First-principles data

Zr2AuB2 (Cmmm), (110) surface, 9.1 Å film by r2SCAN → surface energy 2.58 J/m²
CuCdBi (F-43m, No. 216) by MS-PBEl → density of states within about 0.4 eV of the Fermi level 0.337 states/eV per atom
In2Ga4PAs5 (Cm, No. 8), neutral As monovacancy (V(As)) (site 3 of 5), relative to the pure elements, supercell of 36 atoms by HSE06 (remark: doubtful: it includes the strain energy of another functional's geometry) → formation energy 4.06 eV
Cu3AsS4 (P-43m, No. 215), Ir replacing As (Ir(As)), 1/4 substitution by r2SCAN → lattice constant a 5.246 Å, mean distance from the doped site to its 4 nearest neighbours 2.243 Å, change in volume per atom -0.765 %
MgTe (R3m, No. 160), In replacing Mg (In(Mg)) (site 1 of 3), 1/21 substitution by HSE12 → computed widest gap near the Fermi level 1.935 eV, computed gap between filled and empty levels 0.659 eV, net spin moment of the cell 1 μB, largest spin moment on one atom 0.261 μB [observed: undoped MgTe (F-43m): band gap = 3.6 eV]
LaZnPS (11-20) (R-3m, No. 166), d_slab = 10.8 Å by SG4 (remark: doubtful: it includes the strain energy of another functional's geometry) → surface energy 0.55 J/m²
AgAl3 (100) (P4/nmm, No. 129), d_slab = 10.1 Å by HISS → work function 4.18 eV
TiHf5C5N (P2/m) by r2SCAN+SOC → density of states within about 0.4 eV of the Fermi level 0.154 states/eV per atom
Ir4Al (100) (I4/m, No. 87), d_slab = 9.0 Å by r2SCAN → work function 4.84 eV
FePt4Ni3 (I4/mmm, No. 139), neutral Fe monovacancy (V(Fe)), cell size N_atoms = 32 by SOGGA → density of states within about 0.4 eV of the Fermi level 1.270 states/eV per atom, spin polarisation near the Fermi level -29.71 %, net spin moment of the cell 23.81 μB, largest spin moment on one atom 3.118 μB
Hf4In2BN (10-10) (P-3m1, No. 164), d_slab = 14.4 Å by HISS → density of states within about 0.2 eV of the Fermi level 0.374 states/eV per atom
RbC (010) (Pnma, No. 62), d_slab = 11.7 Å by PBEsol → surface energy 0.27 J/m²
La2TiMn3B4 (C222) by PBEsol+DMFT → largest lasting moment of a d shell in the paramagnet 0.843 μB, largest instantaneous moment of a d shell 2.107 μB, mass enhancement of the quasiparticles 1.640
CaMnCl6 (C2, No. 5), 2D slab, 1 layer thick by LDA → largest spin moment on one atom 3.087 μB
ZrTaW2C4 (010) (P2_1/m, No. 11), d_slab = 6.2 Å by r2SCAN → work function 3.84 eV
ZrNi2Zn3 (P6/mmm, No. 191), neutral Zr antisite on the Zn site (Zr(Zn)), cell size N_atoms = 36 by HSE03 → density of states within about 0.4 eV of the Fermi level 0.444 states/eV per atom
CaLa5S8 (I-4, No. 82) by PBEsol+U → density of states within about 0.4 eV of the Fermi level 0.512 states/eV per atom
L12 Ni3In, Pd replacing Ni (Pd(Ni)), 1/24 substitution by r2SCAN → substitution energy -0.41 eV
CaCuSn (P-62m), (10-10) surface, 19.1 Å film by PBEsol → work function 3.07 eV
Pt3AgCu2Al2 (Pmmm, No. 47), neutral Cu antisite on the Al site (Cu(Al)), cell size N_atoms = 32 by PBEsol → density of states within about 0.4 eV of the Fermi level 0.241 states/eV per atom
Ag5Cu3 (R3m) by r2SCAN → volume 15.3 Å³ per atom
SrCu2Se2 (P-3m1, No. 164), neutral Cu monovacancy (V(Cu)), relative to the pure elements, supercell of 45 atoms by MACE-MPA-0+D3(BJ) (machine-learned potential) → formation energy -0.17 eV
Ti5Sb (010) (Cmmm, No. 65), d_slab = 6.5 Å by r2SCAN+SOC → computed band gap 0.00 eV
HMnCl3, sheet by r2SCAN → electron affinity 3.55 eV
Hf5TaFe4 (P4/mmm, No. 123) by PBEsol → volume 15.8 Å³ per atom
Ru4Ir (P-6m2), Co substituting for Ru (site 4 of 5), 12.5% Co by SCAN → density of states within about 0.4 eV of the Fermi level 0.829 states/eV per atom, spin polarisation near the Fermi level -1.73 %, net spin moment of the cell 1.644 μB, largest spin moment on one atom 1.767 μB
Pd3Se4 (I4_1/amd, No. 141) by HSE12s → density of states within about 0.4 eV of the Fermi level 0.345 states/eV per atom
Sr2NbO4 (I4/mmm, No. 139) by LDA → computed band gap 0.00 eV
ilmenite NiTiO3 (R-3, No. 148) by SCAN (remark: not the ground state) → computed widest gap near the Fermi level 2.241 eV, computed gap between filled and empty levels 2.241 eV
Co2Ni (I4_1/amd, No. 141) by mBEEF → density of states within about 0.4 eV of the Fermi level 0.849 states/eV per atom, spin polarisation near the Fermi level -68.58 %, largest spin moment on one atom 1.916 μB
Mg2ZnO3 (100) (Cmc2_1, No. 36), d_slab = 4.9 Å by PBEsol → ionization potential 5.20 eV
In2PSb (Pm), neutral Sb vacancy (site 2 of 3), 24-atom cell, from the pure elements by LDA (remark: doubtful: it includes the strain energy of another functional's geometry) → formation energy 2.63 eV